| crystal | symmetry | system | functional | remark | result | lab value |
|---|---|---|---|---|---|---|
| CaZn2In | P4/mmm | - | HSE06 | - | elastic stiffness constant C33 64.33 GPa; elastic stiffness constant C44 32.37 GPa; VRH Poisson's ratio 0.236; polycrystalline longitudinal sound velocity 3.791 km/s; polycrystalline shear wave velocity 2.229 km/s; θD^el 261.2 K | - |
| CaZrN2 | R-3m | +0.5% biaxial strain parallel to (0001) | PBEsol | - | strain energy 0.841 meV per atom; avg. in-plane stress (+ = tension) 2.127 GPa | - |
| Pb2Cd2S3Te | Pm | [010] axis strained uniaxially by +4.5% | r2SCAN | - | maximum first-shell bond length around lead 3.121 Å; mean lateral strain ε_lat -1.402 % | - |
| Sc3S4 | C2/m | - | WC | doubtful: it includes the strain energy of another functional's geometry | E_f -2.15 eV per atom | - |
| In4NP3 | R3m | +3% biaxial strain parallel to (0001) | HSEsol | doubtful: the average over energy may be far from the value at the Fermi level itself, and can even change the other way | DOS within ~0.2 eV of EF 0.029 states/eV per atom | - |
| SnGe | Pmna | - | r2SCAN+D3(BJ) | - | DOS within ~0.2 eV of EF 0.068 states/eV per atom | - |
| TiWS2Te2 | P-6m2 | +2% axial strain along [11-20] at fixed cross-section | optB88-vdW | - | largest on-site spin moment 0.153 μB | - |
| HfZrPt2Ga4 | Amm2 | pressurized to 12 GPa | r2SCAN | - | average volume per atom 15.6 A^3/atom | - |
| Pd3Au | I4/mmm | at 4 GPa | r2SCAN+SOC | - | calculated E_gap 0.00 eV | - |
| Cu2CdSnSeTe3 | Cm | +3% uniaxial strain along [010], other dimensions held | r2SCAN | - | mean nearest-neighbour (NN) spacing 2.574 Å; minimum first-shell distance around Se 2.473 Å; maximum first-shell bond length around selenium 2.709 Å | - |
| BiTlF6 | R-3 | - | r2SCAN | doubtful: it relaxed to a cell whose proportions differ from the given one's by over 8% | average volume per atom 17.4 A^3/atom | - |
| AlZr2Sn | I4/mmm | - | PBEsol | - | elastic stiffness constant C13 84.29 GPa; elastic stiffness constant C33 171.3 GPa; elastic stiffness constant C44 84.06 GPa; direction-averaged Drude plasma frequency 5.483 eV; Drude plasma frequency for light polarized in the basal plane 5.744 eV; intraband plasma energy for polarisation parallel to the c axis 4.920 eV | - |
| Mg3TeS2 | Cmc21 | - | LDA | doubtful | hole effective mass mh* harmonically averaged over directions 0.730 mₑ | - |
| SrCu2Te2 | I4/mmm | - | r2SCAN+D4 | - | calculated E_gap 0.75 eV | - |
| TaVN2 | Cmc21 | - | PET-OMat-S (machine-learned potential) | - | shear modulus (VRH average) 226.2 GPa; Young's modulus E in the Hill approximation 554.4 GPa; VRH Poisson's ratio 0.226; polycrystalline longitudinal sound velocity 7.636 km/s; polycrystalline shear wave velocity 4.544 km/s; θD^el 698.7 K | - |
| GaAl3SbAs3 | P3m1 | - | TASK | - | hole effective mass mh* harmonically averaged over directions 0.283 mₑ | - |
| Na2AgRhCl6 | R3 | - | PET-OMat-S+D3(BJ) (machine-learned potential) | doubtful: it relaxed to a cell whose proportions differ from the given one's by over 8% | incompressibility 23 GPa | - |
| HgSbP | P3m1 | - | vdW-DF2 | - | average volume per atom 35.5 A^3/atom | - |
| TaN | I41md | +2.4% biaxial strain in the (001) plane | r2SCAN | - | strain energy 31.76 meV per atom; avg. in-plane stress (+ = tension) 18.78 GPa | - |
| Ca2In2Se5 | P-3m1 | - | r2SCAN+D3(BJ) | - | E_f -1.40 eV per atom | - |
| VPd2 | Immm | [001] axis strained uniaxially by -0.8% | mBEEF | - | average volume per atom 13.9 A^3/atom | unstrained VPd2 (Immm): volume = 14.18 Å³/atom (diffraction) |
| In2Ga4As3Sb3 | P3m1 | - | PBEsol | - | E_f -0.17 eV per atom | - |
| In3GaAsPSb2 | Cm | - | PET-OMat-S+D3(BJ) (machine-learned potential) | - | E_f -0.11 eV per atom | - |
| MgHg2O3 | Pmm2 | - | r2SCAN | - | E_f -1.09 eV per atom | - |
| MgRhSb | F-43m | - | LDA | - | elastic stiffness constant C44 36.17 GPa; VRH Poisson's ratio 0.358; polycrystalline longitudinal sound velocity 4.775 km/s; polycrystalline shear wave velocity 2.245 km/s; θD^el 280.6 K | - |
| LaCoIrGe2 | I-4m2 | - | PBEsol+SOC | - | DOS within ~0.2 eV of EF 0.556 states/eV per atom | - |
| Co4HfNbSi4 | Cmmm | +0.8% uniaxial strain along [100] | r2SCAN | without LO-TO splitting | highest optical phonon frequency at Γ 546 cm-1 | - |
| IrPdNi2Ge2 | P4mm | - | PBEsol | - | in-plane ρλ product 15.91 10⁻¹⁶ Ω m²; ρλ product along [001] 19.51 10⁻¹⁶ Ω m²; VRH Poisson's ratio 0.377; polycrystalline longitudinal sound velocity 4.955 km/s; polycrystalline shear wave velocity 2.199 km/s; θD^el 313.6 K | - |
| HfCo2Ag | P4/mmm | - | r2SCAN | - | DOS within ~0.4 eV of EF 0.452 states/eV per atom; spin polarization around the Fermi energy -63.46 %; highest Γ-point phonon frequency of the simulation cell 250.6 cm-1; largest on-site spin moment 0.798 μB | - |
| Cu6Zn2N | Fm-3m | - | PET-OMat-S (machine-learned potential) | - | lowest zone-center optical phonon frequency (negative if imaginary) 46.50 cm-1 | - |
| Li2TiN2 | P-3m1 | [1-100] axis strained uniaxially by +2.4% | r2SCAN | - | cell parameter a 3.117 Å; lattice constant c 5.341 Å; theoretical density 3.365 g/cm^3; mean nearest-neighbour (NN) spacing 1.995 Å; minimum first-shell distance around Ti 2.101 Å; maximum first-shell bond length around titanium 2.145 Å | - |
| CdAl4As4Te | R3m | with the lattice vectors of CdAl4P4Te | HSE06 | - | calculated E_gap 1.08 eV | - |